First-principles data

Within HSE06, CsZnGaF6 (Imma) is found to have a calculated E_g (direct) of 6.49 eV, a ρ_calc of 4.51 g/cc and an E_compound − E_competing phases of -34 meV per atom.
RaAs₂O₆ (Fd3̄m) was studied in r²SCAN, where its net magnetization equals 0.00 μ_B/atom.
Co₄Mn₅S₈Cl₂ (Pmm2) was studied in r²SCAN+rVV10 (remark: the magnetic order is undecided), where its net magnetization equals 0.26 μ_B/atom.
Within PBE, MnB4 (P21/c) is found to have a V/N of 7.2 Å3/atom. When MnB4 (C2/m) is measured, the volume is 7.33 Å³/atom (diffraction).
K₃Nb₃O₆(BO₃)₂ (P31m) was studied in r²SCAN, where its modulus of elasticity in shear equals 49 GPa and its Young's modulus equals 130 GPa.
Within HSE06, CaCO3 (P41) is found to have a calculated E_g (direct) of 6.82 eV.
Li₄Sm₃Sn₄ (Immm) was studied in r²SCAN, where its V/N equals 23.2 Å3/atom.
Within DD-r²SCANH with spin-orbit coupling, PbLaSbO₆ (P6₃22) is found to have a calculated band-gap energy of 4.65 eV.